Calculations on neutral P<sub>B</sub> in cristobalite-type BPO<sub>4</sub> (space group I-4) (30 atoms per supercell) with r²SCAN yield a calculated widest gap near the Fermi level of 4.176 eV and a calculated gap between filled and empty levels of 4.176 eV.
With mBJ, we obtain for Zn<sub>2</sub>CdO<sub>3</sub> (space group R3) a calculated widest gap near the Fermi level of 1.982 eV and a calculated gap between filled and empty levels of 1.982 eV.
Calculations on Pb2SeTe (space group P-1) with AM05 yield a calculated widest gap near the Fermi level of 0.564 eV and a calculated gap between filled and empty levels of 0.564 eV. As measured, PbSe0.5Te0.5 (alloy, Fm-3m) has a band gap of 0.3 eV (300 K, optical gap).
Calculations on O<sub>C</sub> (next to 3 C and 1 Si) in SiC<sub>3</sub> (space group R3m) (biaxial ε<sub>∥</sub> = -0.75% in (0001) ({111} in cubic indices), 1/21 substitution) with mBJ yield a calculated widest gap near the Fermi level of 0.977 eV and a calculated gap between filled and empty levels of 0.125 eV.